DFT results

* GeO2 (P6_3/mmc): DFT-PBEsol average electronic part of the relative permittivity 2.380, polarization-averaged long-wavelength refractive index 1.543, optical anisotropy Δn (n_e − n_o) 0.000 [measured: GeO2 (P42/mnm): electronic permittivity 4.1 (in the basal plane); GeO2 (hexagonal, P3121): size of the birefringence 0.04; GeO2 (quartz, P3121): refractive index 1.735]